First-principles data

| Formula | Space group | System | expt. | Functional | Remark | Result |
|---|---|---|---|---|---|---|
| (1 1 0)-oriented zinc-blende aluminum phosphide surface | - | film 13.5 angstroms in thickness | - | HSE03 | - | electron affinity 4.5 eV |
| SrPbGe2O6 | P4/mmm | neutral O interstitial, 30-atom cell | - | PBEsol | doubtful: the average over energy may be far from the value at the Fermi level itself, and can even change the other way | density of states within about 0.4 eV of the Fermi level 0.007 states/eV per atom |
| SnGe | Fmmm | - | - | PBEsol | - | volume 23 Å³/atom |
| 2H-WSSe | P63mc | - | - | r2SCAN+D3(BJ) | - | lattice constant a 3.233 Å; lattice constant c 12.71 Å; density 8.514 g/cm³; mean distance to the nearest neighbour 2.449 Å; mean spacing of the layers 6.355 Å |
| RbLaO2 | R-3m | - | a = 3.739, c = 19.64 Å (diffraction) | PBE | - | lattice constant a 3.756 Å; lattice constant c 19.80 Å; density 5.280 g/cm³; mean distance to the nearest neighbour 2.612 Å; shortest distance between two atoms 2.474 Å |
| Ti2TaNbNi4Al8 | Fmm2 | - | - | r2SCAN | doubtful: it includes the strain energy of another functional's geometry | energy of mixing from TiTaNi2Al4 and TiNbNi2Al4 in the Pmm2 structure -0.423 meV/atom |
| HfO2 | Pca21 | (100) surface, 5.2 Å film | - | HSE06@PBE | - | ionization energy 8.6 eV |
| (1 1 0)-oriented AgSe surface | F-43m | film 4.2 angstroms in thickness | - | PBE | - | work function 5.7 eV |
| LaLuTa2O8 | C2 | neutral Ta interstitial, 24-atom cell, from the pure elements | - | PBEsol | - | defect formation energy 4.6 eV |
| (1 0 0)-oriented LiBeP surface | P4/nmm | film 5.4 angstroms in thickness | - | PBE | - | mean distance to the nearest neighbour 2.269 Å; distance between the film's outermost nuclei 3.842 Å; shortest distance between two atoms 2.079 Å |
| AgCu5Sn2 | Pmm2 | - | - | r2SCAN | - | density of states within about 0.4 eV of the Fermi level 0.241 states/eV per atom |
| SbNbTe4 | Pmn21 | sheet, 2 layers | - | PBEsol | - | work function 4.4 eV |
| NbVN2 | P3m1 | - | - | PBE | - | volume 12 Å³/atom |
| PdAl2 | - | (111)-oriented slab, around 14 Å in thickness | - | rev-vdW-DF2 | - | work function 4.4 eV |
| KCaCO3F | P-6m2 | neutral oxygen vacancy, pure-element reservoirs, 28-atom supercell | - | r2SCAN | - | defect formation energy 4.8 eV |
| (1 0 0)-oriented La4N2S3 surface | Pnnm | film 13.6 angstroms in thickness | - | HSE03 | - | ionization energy 3.3 eV |
| Ta3NbN4O4 | Cm | neutral nitrogen vacancy (next to 2 Ta), pure-element reservoirs, 36-atom supercell | - | PBEsol | - | defect formation energy 3.5 eV |
| MoSeTe | P21/m | atomically thin sheet, N = 3 layers | - | LDA | - | work function 4.9 eV |
| rock-salt CaTe | Fm-3m | (110) surface, 15.6 Å film | CaTe (Fm-3m): electron affinity 3.53 eV (temperature dependence of conductivity and thermionic emission) | PBEsol | - | electron affinity 3.0 eV |
| rutile NiF2 | P42/mnm | - | volume 11.12 Å³/atom (diffraction) | WC | doubtful | volume 11 Å³/atom |
| (0 1 0)-oriented PtNiGe2 surface | Pmc21 | film 18.2 angstroms in thickness | - | PBE | - | surface energy 1.6 J/m2 |
| Ta2N | P-31m | neutral N vacancy (site 1 of 2), 27-atom cell, Ta-rich | - | MACE-MPA-0 (machine-learned potential) | - | defect formation energy 0.5 eV |
| cristobalite-type AlPO4 | I-4 | (100) surface, 5.1 Å film | - | PBE0@PBE | - | calculated smallest direct gap 8.260 eV |
| hafnium silicate | Pmn21 | neutral interstitial oxygen, pure-element reservoirs, 48-atom supercell | - | PBEsol | - | defect formation energy 1.8 eV |